Computed values

Within DFT-r2SCAN, GeO2 (Ima2, no. 46) (uniaxial strain ε = +1% along [100]) is found to have a min. optical phonon freq. at Γ (imag. as negative) of 79.37 cm⁻¹, an average ε_∞ of 2.311 and a polarization-averaged long-wavelength refractive index of 1.520. Experimentally, unstrained GeO2 (P42/mnm) has an electronic permittivity of 4.4 (along c). Experimentally, unstrained GeO2 (quartz, P3121) has a refractive index of 1.735. Al6PAs3Sb2 (P-4m2) was studied in DFT-r2SCAN, where its min. optical phonon freq. at Γ (imag. as negative) equals 56.87 cm⁻¹, its lattice thermal conductivity at 300 K, averaged over x, y and z equals 38.47 W/m-K, its phonon thermal conductivity κ_ph in the plane normal to c at 300 K equals 45.02 W/m-K, its κ_L,c(300 K) equals 25.37 W/m-K and its orientation-averaged phonon thermal conductivity at 300 K for isotopically pure material equals 39.17 W/m-K. CoNiO3 (R-3) was studied in DFT-HSE06, where its density of electronic states g(E) within roughly 0.2 eV on either side of the Fermi level equals 0.191 states/eV per atom, its spin polarisation in the vicinity of the Fermi level equals 100 % and its maximum local spin moment equals 1.322 μB. Within DFT-r2SCAN, Sr3In (P4/mmm, no. 123) is found to have a phonon resistivity ρ_ph perpendicular to c at T = 300 K of 37.28 uOhm cm, a c-axis electron-phonon resistivity at 300 K of 25.82 uOhm cm, a λ_e-ph of 0.356 and an electronic MFP λ_e (T = 300 K) of 7.881 nm. MgCu2Zn2O5 (R3m, no. 160) (in the unit cell of MgCd2Zn2O5) was studied in DFT-HSE06 (remark: doubtful: a missing or small moment may come from starting with too little spin, or none), where its calculated E_g equals 0.00 eV. CdZn4O5 (R3m, no. 160) ((0001)-plane biaxial strain: +3%) was studied in DFT-PBEsol, where its cell volume per atom equals 12.9 Å3/atom. HfPd5 (Cmmm) was studied in PET-OMat-S (machine-learned potential) (remark: without LO-TO splitting), where its maximum zone-center phonon frequency (no LO-TO splitting) equals 193 cm⁻¹. AgGaTe2 (R3m) was studied in vdW-DF-cx, where its enthalpy of formation equals -0.06 eV/atom. Experimentally, AgGaTe2 (I-42d) has a formation enthalpy of -140.2 kJ/mol.